DFT-r2SCAN gives Be2CdS2Se (#160) an elastic constant C13 of 41.10 GPa, an elastic constant C33 of 186.1 GPa, an elastic constant C44 of 28.97 GPa, a Poisson's ratio (Hill average) of 0.288, a longitudinal speed of sound in a polycrystal of 5.456 km/s and a transverse speed of sound in a polycrystal of 2.975 km/s.
PBEsol+SOC gives MnMgSe2 (#115) (biaxially strained by -1% in the (001) plane) a net moment of 1.2 μB per atom.
r2SCAN+D3(BJ) gives P4SO6 (#14) (remark: without LO-TO splitting) a top optical phonon of 975 cm⁻¹.
MACE-MPA-0 (machine-learned potential) gives Ta2CdO6 (#136) a volume of 13 Å³ per atom.
DFT-r2SCAN predicts that Cs2SnF2I4 (I4/mmm) (remark: doubtful) has a hole mass (harmonic mean over directions) of 0.843 m_e.
DFT-r2SCAN predicts that Ni4Pt3Co (#44) has a density of states within about 0.2 eV of the Fermi level of 0.892 states/eV per atom, a spin polarisation near the Fermi level of -72.10 % and a largest spin moment on one atom of 2.196 μB.
DFT-HSE06 predicts that Na2Se5 (C2/m) has a shortest distance from Na to its first shell of neighbours of 3.028 Å and a longest distance from Na to its first shell of neighbours of 3.595 Å.
HSEsol+SOC predicts that Ta3Ba4NaO12 (#229) (sheared by +4.5% between the [110] and [001] axes) (remark: doubtful: the result may have an error that comes from the set-up or the analysis) has a mean electron mass of 0.74 electron masses.
PET-OMat-S (machine-learned potential) gives ordered Hf0.5Zr0.5Fe2 (#216) (+2% [001] uniaxial strain, lateral dimensions fixed) an energy relative to the unstrained cell of 3.469 meV/atom and a uniaxial stress, positive in tension of 3.977 GPa.
PBEsol+DMFT gives ZnCuS2O8 (#12) a calculated band gap of 4.9 eV.
PBEsol+DMFT gives MnNb8 (#139) a largest lasting moment of a d shell in the paramagnet of 0.516 μB, a largest instantaneous moment of a d shell of 2.064 μB and a mass enhancement of the quasiparticles of 1.194.
DFT-HSE06 predicts that fergusonite YNbO4 (C2/c) (-2.25% biaxial strain in the (010) plane, other dimensions held) has a calculated smallest direct gap of 5.473 eV, an energy relative to the unstrained cell of 17.83 meV/atom and a mean in-plane stress, positive in tension of -10.52 GPa. Experiment gives YNbO4 (C2/c) an optical gap of 4.4 eV (at an unstated temperature, from Tauc plots of transmittance, on a single crystal).